Calculated properties

Crystal  Space group  System  experiment  Theory  Result
InCdAlO$_4$  R3m  -  -  PBE  calculated bandgap 0.97 eV
W$_2$Re(001) surface  Fmmm  6.6 Å slab  -  LDA  mean nearest-neighbour (NN) spacing 2.626 Å; distance between the top and bottom atomic planes of the slab 4.234 Å; smallest interatomic separation 2.626 Å
ZrTiInN  P-6m2  -  -  PBE  V/N 16.1 Å³/atom
CoNi2Si6  I4/mmm  (100) surface, 3.8 Å film  -  PBEsol  density of states within about 0.2 eV of the Fermi energy 0.397 states/eV per atom
LiPt$_6$Pd  P4/mmm  Cd$_{\mathrm{Li}}$ center, substituted fraction x = 1/4  -  PBE  density of states within about 0.4 eV of the Fermi energy 1.095 states/eV per atom
Na$_6$ZnSn$_2$  C2/m  Sb$_{\mathrm{Sn}}$ center, 25% Sb doping  -  r2SCAN  density of states within about 0.4 eV of the Fermi energy 0.200 states/eV per atom
4H-Ag  P63/mmc  (0001) surface, 16.3 Å film  Ag (Fm-3m): mean surface energy 1.14 J/m² (crystal-vapour)  LDA  surface energy σ 1.16 J m⁻²
wurtzite InN  P6$_3$mc  -  band gap 0.7 eV (photoluminescence)  HSEsol  calculated minimum direct energy gap 0.507 eV
Ta$_2$O$_5$(010) surface  Cmmm  6.4 Å slab  -  LDA  mean nearest-neighbour (NN) spacing 1.917 Å; distance between the top and bottom atomic planes of the slab 4.515 Å; smallest interatomic separation 1.870 Å
beta-quartz SiO$_2$  -  -  SiO2 (quartz, P3121): band gap 9.0 eV (approximate)  HSE06@PBE  calculated bandgap 7.38 eV
diamond (C)  -  (110) facet, d$_{slab}$ = 7.5 Å, hydrogen termination  bulk C (diamond, Fd-3m): smallest direct gap 7.3 eV  HSE06@PBE  calculated minimum direct energy gap 2.946 eV
1T-CrTe$_2$  -  sheet, 1 layer thick  -  LDA  work function 5.22 eV